BeAg2SnTe4 (space group I-4)
functional: HISS+SOC
CBM effective mass: 0.27 m_0

Ti2TaCu3 (space group P2/m)
functional: DFT (LDA)
calculated Eg: 0.0 eV

Hg2Te2Se3S (space group Cm, monoclinic), -0.75% (001) biaxial strain
functional: r2SCAN+D3(BJ)
cell parameter a: 14.17 angstrom
lattice parameter b: 3.916 angstrom
lattice constant c: 7.822 angstrom
theoretical density: 7.231 g/cm3
avg. NN distance rNN: 2.551 angstrom
minimum distance from Se to its nearest neighbors: 2.516 angstrom

Al2CO (aluminum monoxycarbide) (space group R-3m, rhombohedral)
functional: DFT-PBEsol
stiffness matrix element C13: 84.74 GPa
stiffness matrix element C33: 406.4 GPa
stiffness matrix element C44: 108.2 GPa
Poisson's ratio (Hill): 0.229
polycrystalline P-wave velocity: 10.35 km/s
speed of sound (shear waves, polycrystal): 6.135 km/s

Sr2AgAuO4 (space group C2/m)
functional: DFT-PBEsol
volume: 15 Å³/atom

Hf2TiV6Mn3 (space group Immm)
functional: DFT-r2SCAN
volume: 14 Å³/atom

CsK2TlCl4 (space group P2/m, monoclinic)
functional: DFT-HSE06
calculated Eg: 5.1 eV

ZnIn2 (space group I4/mcm, tetragonal), constrained to the AgIn2 lattice
functional: DFT-r2SCAN
basal-plane ρe-ph at room temperature: 14.28 μΩ-cm
e-ph resistivity at room temperature (I ∥ c): 15.15 μΩ-cm
electron-phonon coupling parameter: 1.006
mean free path of electrons at room temperature: 6.388 nm

ordered Ba0.75Ca0.25Te (space group Cmmm, orthorhombic), -2% (001) biaxial strain
functional: DFT-r2SCAN
volume: 40 Å³/atom

Hf2TaSe4Te2 (space group P3m1), +0.5% uniaxial strain along [1-100]
functional: v2-sregTM
average DOS within approximately ±0.2 eV of the Fermi level: 0.374 states/eV per atom

zincblende Si0.5Ge0.5, +1.2% [001]/[110] shear strain
functional: PET-MAD-S 1.6 (machine-learned potential)
remark: without LO-TO splitting
highest optical phonon frequency at Γ: 414 cm-1
experiment: Si0.5Ge0.5 (diamond-type random alloy, Fd-3m): highest zone-centre phonon = 490 cm⁻¹ (film, 300 K, Raman scattering)

TiV2Sb (space group P42/mmc, tetragonal)
functional: optB88-vdW
remark: doubtful: it includes the strain energy of another functional's geometry
formation enthalpy: -0.2 eV atom⁻¹

Ag2CdZn3AlGaS8 (space group P1, triclinic)
functional: DFT-r2SCAN
volume: 21 Å³/atom

Be4SeO3 (space group P-43m)
functional: DFT-PBEsol
CBM effective mass: 0.42 m_0

Mg3Y6Cu2Ni (space group Cmmm)
functional: r2SCAN+rVV10
formation enthalpy: -0.2 eV atom⁻¹

Al3PAs2 (space group I-4m2, tetragonal), pressurized to 1 GPa
functional: DFT-r2SCAN
calculated minimum direct band gap: 2.170 eV

AlN (aluminum nitride) (space group F-43m, cubic)
functional: AFQMC
crystal binding energy relative to isolated atoms: 5.799 eV atom⁻¹
experiment: AlN (P63mc): cohesive energy = 5.76 eV per atom (heats of formation)

Ti3Cu2 (space group I4/mmm, tetragonal)
functional: DFT-HSE06
average DOS within approximately ±0.2 eV of the Fermi level: 0.741 states/eV per atom

Au5AgSi (space group P4/mmm, tetragonal)
functional: PET-OMAD-S (machine-learned potential)
Hill shear modulus: 26.49 GPa
modulus of elasticity (Hill average): 74.77 GPa
stiffness matrix element C11: 165.8 GPa
stiffness matrix element C12: 127.1 GPa
stiffness matrix element C13: 124.9 GPa
stiffness matrix element C33: 178.4 GPa

CaCdNH (space group P63mc, hexagonal)
functional: SevenNet-0 (machine-learned potential)
frequency of the lowest Γ-point optical mode (negative values denote imaginary frequencies): 32.72 cm-1

MgHfPtZn (space group F-43m, cubic), under biaxial strain of +1.5% in the (001) plane, other dimensions fixed
functional: LDA (VWN)
average DOS within approximately ±0.2 eV of the Fermi level: 0.483 states/eV per atom
average Fermi velocity: 4.365 10⁵ m/s

Ru2Al3 (space group I4/mmm, tetragonal)
functional: DFT-HSE06
frequency of the lowest Γ-point optical mode (negative values denote imaginary frequencies): 149.6 cm-1

MgBi2S6 (space group C2/m, monoclinic)
functional: DFT-PBEsol
volume: 24 Å³/atom

AgCuBi (space group I4mm, tetragonal)
functional: DFT-HSE06
calculated Eg: 0.0 eV